AM05 gives H4NF [P-43m] a mean electronic relative permittivity of 2.455, a long-wavelength refractive index (mean over directions) of 1.567 and a birefringence (extraordinary less ordinary index) of 0.000. Measurements on H4NF (solid, P63mc) find a refractive index of 1.315 (at 589 nm, hexagonal). PET-MAD-S 1.6 (machine-learned potential) predicts that AgC<sub>2</sub>N<sub>3</sub> [Pnma, No. 62] (-1% uniaxial strain along [001]) has a volume of 14.6 Å³/atom. Experimentally, unstrained AgC2N3 (Pnma) has a volume of 14.53 Å³/atom (diffraction). r²SCAN gives Nb2InC [R3m] a density of states within about 0.2 eV of the Fermi level of 0.416 states/eV per atom, a mean Fermi velocity of 4.591 10⁵ m/s, a Drude plasma energy (mean over directions) of 4.308 eV, a Drude plasma energy (in the basal plane) of 4.966 eV, a Drude plasma energy (along c) of 2.522 eV and a resistivity times mean free path, ρλ (mean over directions) of 14.71 10⁻¹⁶ Ω m². PBEsol gives MgCdVO4 [Cm] a shear modulus (Hill average) of 41.32 GPa, a Young's modulus (Hill average) of 111.8 GPa, a highest zone-centre vibration of the computed cell of 717.3 cm⁻¹, a largest spin moment on one atom of 0.809 μB, a Poisson's ratio (Hill average) of 0.352 and a longitudinal speed of sound in a polycrystal of 6.074 km/s. HSE06 gives intermetallic BaIr [R-3m, No. 166] (at 6 GPa) a density of states within about 0.2 eV of the Fermi level of 0.439 states/eV per atom and a largest spin moment on one atom of 0.085 μB. r²SCAN gives B<sub>3</sub>P<sub>2</sub>Sb [P3m1, No. 156] (-0.5% biaxial strain in the (0001) plane) (remark: without LO-TO splitting) a highest zone-center phonon frequency of 805 cm-1. PBEsol predicts that IrSiSe [P21/c] (remark: doubtful) has a static dielectric constant of 21.4. r2SCANh gives SrYScTe<sub>4</sub> (strontium yttrium scandium telluride) [P2/m, No. 10] a calculated band gap of 1.41 eV. HSE06 predicts that LaMnSi<sub>3</sub> (lanthanum manganese silicide) [Fmm2, No. 42] has a calculated band gap of 0.00 eV. rVV10 gives Hf<sub>2</sub>PtSe<sub>3</sub>Te<sub>3</sub> [Cm, No. 8] (-2% uniaxial strain along [010]) a calculated band gap of 0.23 eV. PBEsol gives BaRh<sub>3</sub>B<sub>2</sub> (barium rhodium boride) [P6/mmm, No. 191] a bulk modulus of 195 GPa. PBEsol gives intermetallic SrZn<sub>2</sub> [P6/mmm, No. 191] a formation energy of -0.20 eV/atom.